PET-OMat-S (machine-learned potential) run on fcc Ti finished: K_0 = 85 GPa [measured: Ti (α (hcp), P63/mmc): bulk modulus = 108.4 GPa (293 K)]
revPBE run on ordered Ba₀.₅Sr₀.₅TiO₃ (P4mm, no. 99) finished: effective mass of electrons = 0.60 m_0
r2SCAN meta-GGA run on YNbCoAu (Amm2), at 12 GPa finished: unit-cell parameter a = 4.072 Å, b-axis lattice constant = 3.234 Å, c = 10.48 Å, mass per unit volume = 10.53 g/cm³, mean NN distance = 2.607 Å, shortest Co–X distance (X in the first shell) = 2.544 Å
LAK run on MgGeO₂ (P4mm, no. 99) finished: effective mass of electrons = 0.55 m_0
r2SCAN meta-GGA run on YSbTe2Se, sheet (remark: doubtful) finished: electron affinity = 4.86 eV
GGA-PBEsol run on Cu-In-Bi compound Cu₄InBi (P6̄m2, no. 187) finished: mass per unit volume = 9.856 g/cm³, mean NN distance = 2.560 Å, unit-cell parameter a = 4.503 Å, c = 5.545 Å, avg. 1NN shell distance (Cu site) = 2.793 Å
GGA-PBE run on Ta₂CN (Pmmn, no. 59) finished: mass per unit volume = 14.59 g/cm³, mean NN distance = 2.201 Å
GGA-PBE run on zinc-blende ZnS, -0.8% uniaxial strain along [001] finished: directionally averaged hole effective mass (harmonic mean) = 0.365 m_0, ΔE vs. the undeformed cell = 0.249 meV atom⁻¹, axial stress under uniaxial loading (tensile positive) = -0.444 GPa [measured: unstrained ZnS (zincblende, F-43m): hole mass = 0.59 m_e (300 K)]
GGA-PBE run on Tb2Fe17C2 (C2/m) finished: volume = 12.6 A^3/atom
GGA-PBE run on barium iron tantalum oxide Ba₂FeTaO₆ (P4/mmm, no. 123) (remark: not the ground state) finished: unit-cell parameter a = 4.035 Å, c = 8.536 Å, mass per unit volume = 7.258 g/cm³, mean NN distance = 2.164 Å, shortest Ba–X distance (X in the first shell) = 2.805 Å, d_max from Ba to its first coordination shell = 3.075 Å
PBE+U run on chromium copper oxide Cr₉Cu₃O₁₆ (C2, no. 5) finished: maximum atom-resolved spin moment = 3.070 Bohr magnetons
PET-OMat-S (machine-learned potential) run on TiC (P63/mmc), -2% biaxial strain in the (10-10) plane finished: volume = 11.9 A^3/atom [measured: unstrained TiC (Fm-3m): volume = 10.13 Å³/atom (diffraction)]
GGA-PBE run on LiInOTe (Pmm2, no. 25), -2.25% biaxial strain in the (001) plane, other dimensions held finished: lowest optical phonon frequency at Γ (imaginary shown as negative) = 57.99 cm-1
PBE0@PBE run on ordered Zr₀.₅Hf₀.₅O₂ (P2₁/c, no. 14), -2.25% uniaxial strain along [001] finished: calculated lowest direct bandgap = 6.475 eV
SevenNet-0 (machine-learned potential) run on Fe-Co-Ni compound Fe₄Co₃Ni (Cmmm, no. 65), +1.5% uniaxial strain along [010] (remark: doubtful: it relaxed to a cell whose proportions differ from the given one's by over 8%) finished: axial stress under uniaxial loading (tensile positive) = -0.516 GPa
GGA-PBE run on cesium lithium lanthanum chloride Cs₂LiLaCl₆ (P4/mmm, no. 123), -3% biaxial strain in the (001) plane finished: unit-cell parameter a = 7.360 Å, c = 5.715 Å, mass per unit volume = 3.349 g/cm³, mean NN distance = 2.828 Å, shortest Cs–X distance (X in the first shell) = 3.680 Å, d_max from Cs to its first coordination shell = 3.866 Å [measured: Cs2LiLaCl6 (elpasolite, Fm-3m): density = 3.3 g/cm³ (single crystal, Ce-doped)]
r2SCAN meta-GGA run on CaLaVO4 (Aem2) finished: magnetization M = 0.29 μB per atom
GGA-PBEsol run on Na2H2OTe (Pm), -2% uniaxial strain along [010] finished: unit-cell parameter a = 4.582 Å, b-axis lattice constant = 4.589 Å, c = 4.987 Å, mass per unit volume = 3.034 g/cm³, mean NN distance = 1.661 Å, shortest Na–X distance (X in the first shell) = 2.315 Å
HSEsol run on Li₂H₆SeSO₁₀ (P1, no. 1), +1.6% biaxial strain in the (010) plane, other dimensions held finished: calculated energy band gap = 6.02 eV
GGA-PBE run on K₃Cl₂Br (P3̄m1, no. 164), -1% biaxial strain in the (0001) plane finished: calculated energy band gap = 4.52 eV
LDA (VWN) run on rock-salt CrN (remark: not the ground state) finished: electronic density of states near the Fermi level (within about 0.2 eV) = 0.962 states/eV per atom, Fermi-surface average of v_F = 3.012 10⁵ m/s, spin polarisation near the Fermi level = 29.40 %, maximum atom-resolved spin moment = 1.398 Bohr magnetons [measured: ordered moment = 2.4 μB (for Cr, in the orthorhombic phase below the Néel point, by neutron diffraction)]
GGA-PBE run on Sb4O5S5 (P-1) finished: E_f = -0.25 eV per atom
GGA-PBEsol run on potassium silver lead nitride KAgPbN₂ (P4̄m2, no. 115) finished: calculated energy band gap = 0.00 eV
r2SCAN meta-GGA run on NbP (I41md) (remark: without LO-TO splitting) finished: highest Γ-point phonon frequency = 390 cm-1 [measured: highest zone-centre phonon = 389.2 cm⁻¹ (non-centrosymmetric body-centred tetragonal (NbAs type), single crystal, 300 K, polarized micro-Raman)]